First-principles data

monoclinic CuF2 (P21/c, monoclinic), uniaxial strain ∥ [001]: -4.5%, transverse dimensions constant; DFT-r2SCAN (remark: not the ground state); theoretical band gap: 0.6 eV
alpha-B (R-3m), -3% uniaxial strain along [1-100]; GLLB-SC; theoretical smallest direct gap: 2.046 eV [measured: B (amorphous): smallest direct gap 1.38 eV (film, from spectral dependence of imaginary permittivity, optical constants)]
HgZn7SeTe7 (Pm, monoclinic), uniaxial strain ∥ [001]: -2%; DFT-r2SCAN; longest distance from Te to its first shell of neighbours: 2.772 Å; mean transverse strain: 0.483 %
Pt2S2SeTe (Cm), -2% uniaxial strain along [010]; PBE+D3(BJ); density of states within about 0.4 eV of the Fermi level: 0.251 states/eV per atom; energy relative to the unstrained cell: 3.253 meV/atom; uniaxial stress, positive in tension: -2.613 GPa
ordered Hf0.75Ti0.25O2 (Amm2, orthorhombic); SCAN (remark: doubtful); mean electron effective mass: 2.61 electron masses
CsCl-type OsSi; DFT-PBE; volume: 13 Å³ per atom [measured: OsSi (P213): volume 13.22 Å³/atom (diffraction)]
Sn2HfS6 (P-3m1, trigonal), (0001) plane strained biaxially by -3%; DFT-PBEsol; hole mass (harmonic mean over directions): 0.347 m_e
BaSr2Sn3O9 (P4/mmm, tetragonal), (001) plane strained biaxially by +1.6%; DFT-PBEsol; theoretical band gap: 0.8 eV
K2Ca2AsSb (P4mm, tetragonal); DFT-r2SCAN (remark: doubtful: it includes the strain energy of another functional's geometry); formation energy: -1.0 eV per atom
Sn2Ge3Se3Te2 (R3m), +1.2% uniaxial strain along [010]; DFT-HSE06 (remark: doubtful: the step to a band edge, which was taken from another method's bands, may not hold here); theoretical smallest direct gap: 0.247 eV
In4PAs3 (Pmm2); GFN1-xTB (tight binding); shear modulus (Hill average): 15.21 GPa; Young's modulus (Hill average): 41.86 GPa; Poisson's ratio (Hill average): 0.376; Vickers hardness (empirical estimate): 2.297 GPa; longitudinal speed of sound in a polycrystal: 3.777 km/s; transverse speed of sound in a polycrystal: 1.684 km/s
SrZrO3 (Pm-3m), on the lattice of SrTiO3; DFT-PBEsol; mean electron effective mass: 0.42 electron masses